With DFT (PBE), we obtain for Ni2GeSi (space group Pmn21) (+3% biaxial strain in the (001) plane, other dimensions held) a mean in-plane normal stress in the tension-positive convention of 8.802 GPa.
With DFT (PBE), we obtain for antifluorite K₂SnCl₆ (remark: doubtful) a hole effective mass mh* harmonically averaged over directions of 1.625 m_0.
With DFT (PBEsol), we obtain for Li3SbO4 (space group I4/mmm) (+2.4% biaxial strain in the (001) plane, other dimensions held) a lowest optical-branch frequency at the BZ center (negative for an imaginary mode) of -95.15 cm⁻¹, an average high-frequency dielectric constant of 4.249, a n∞ (orientational average) of 2.061 and a double refraction (ne − no) of -0.076.
Calculations on trigonal HfCrN₂ (space group P3̄m1) (at the lattice parameters of HfMoN₂) with DFT (PBEsol) yield a total magnetic moment per atom of 0.54 Bohr magnetons per atom.
Calculations on tetragonal PrAg₂Si₂ (space group I4/mmm) with PET-OMat-S (machine-learned potential) yield an atomic volume of 19.5 Å³ per atom. In the lab, it shows a volume of 19.15 Å³/atom (diffraction).
Calculations on Si5GeN8 (space group Pm) with DFT (PBEsol) yield an atomic volume of 10.8 Å³ per atom.
With SevenNet-0 (machine-learned potential), we obtain for trigonal Ge₆Si₅C (space group P3m1) (biaxial ε∥ = -2.4%, (112̄0) plane) an E_strain of 9.382 meV/atom and a mean in-plane normal stress in the tension-positive convention of -3.117 GPa.
Calculations on orthorhombic ZrSn₂ (space group Fddd) with rSCAN yield a density of electronic states g(E) within roughly 0.2 eV on either side of the Fermi level of 0.345 states/eV per atom.
Calculations on trigonal La₃FeO₆ (space group P3m1) (at the lattice parameters of La₃LuO₆) with DFT (PBE) yield a total magnetic moment per atom of 0.50 Bohr magnetons per atom.
Calculations on monoclinic ordered Ta₀.₅Nb₀.₅P (space group C2) with DFT (PBE) yield an a-axis length of 4.728 Å, a lattice constant b of 11.41 Å, a c of 7.470 Å, a volumetric mass density of 8.746 g/cc, a mean nearest-neighbour distance of 2.537 Å and a cell angle beta (conventional cell) of 108.3 degrees.
Calculations on tetragonal Ti₂CO₂ (space group I4̄m2) (under 6 GPa pressure) with DFT (PBEsol) (remark: without LO-TO splitting) yield a highest-frequency Γ mode without LO–TO splitting of 731 cm⁻¹.
Calculations on Sc2GaN3 (space group P-6m2) (P3m1 order with 33% unlike pairs) with DFT (PBEsol) yield a total energy with respect to the P3m1 configuration with 17% unlike-atom pairs of -6.892 meV/atom.
Calculations on HfNb (space group Cm) with PET-MAD-S 1.6 (machine-learned potential) yield an atomic volume of 20.2 Å³ per atom.
Calculations on orthorhombic PbBr₂ (space group Cmce) (biaxial ε∥ = +0.5%, (001) plane) with rev-vdW-DF2 yield an atomic volume of 36.3 Å³ per atom. In experiments on unstrained PbBr2 (Pnma), the volume is 30.32 Å³/atom (diffraction).
Calculations on Sn4S5Se3 (space group P3m1) (+2.4% biaxial strain in the (0001) plane, other dimensions held) with HSE06@PBE yield a calculated bandgap energy of 1.36 eV. Experimentally, unstrained SnS1.25Se0.75 (alloy, P-3m1) has an optical gap of 1.71 eV (300 K, piezoreflectance).
Calculations on B1 ZrN (under 10 GPa pressure) with CHGNet 0.3.0 (machine-learned potential) yield an atomic volume of 11.7 Å³ per atom. In experiments on ZrN (Fm-3m) at ambient pressure, the volume is 11.99 Å³/atom (diffraction).
Calculations on MgCdZn2S4 (space group Amm2) (+1.2% biaxial strain in the (010) plane) with r2SCAN meta-GGA yield an atomic volume of 22.0 Å³ per atom.
Calculations on In2PAs (space group P3m1) with PET-MAD-S 1.6 (machine-learned potential) (remark: without LO-TO splitting) yield a highest-frequency Γ mode without LO–TO splitting of 319 cm⁻¹.
With rVV10, we obtain for a sheet of NbW₂S₃Se₃ a density of electronic states g(E) within roughly 0.2 eV on either side of the Fermi level of 0.463 states/eV per atom.
With MACE-MPA-0 (machine-learned potential), we obtain for hexagonal Co₄GeTi (space group P6̄m2) a lowest optical-branch frequency at the BZ center (negative for an imaginary mode) of -129.4 cm⁻¹.
Calculations on orthorhombic VPt₂Si₃ (space group Pmc2₁) with r2SCAN meta-GGA yield a density of electronic states g(E) within roughly 0.4 eV on either side of the Fermi level of 0.327 states/eV per atom.
With vdW-DF-C09, we obtain for cubic MgAg₂Al (space group Fm3̄m) a density of electronic states g(E) within roughly 0.2 eV on either side of the Fermi level of 0.205 states/eV per atom, a mean Fermi speed of 13.53 10⁵ m/s, a G_VRH of 37.60 GPa, a Hill-averaged Young's modulus of 99.27 GPa, an elastic stiffness coefficient c11 of 111.8 GPa and an elastic stiffness coefficient c12 of 81.99 GPa.
Calculations on monoclinic ReMoO₅ (space group Cc) (biaxially strained by +2% in the (100) plane, cell otherwise fixed) with DFT (PBE) yield a calculated bandgap energy of 0.00 eV.
Calculations on cubic BiF₃ (space group Pm3̄m) with GW (G0W0 from PBE) yield a calculated bandgap energy of 4.90 eV.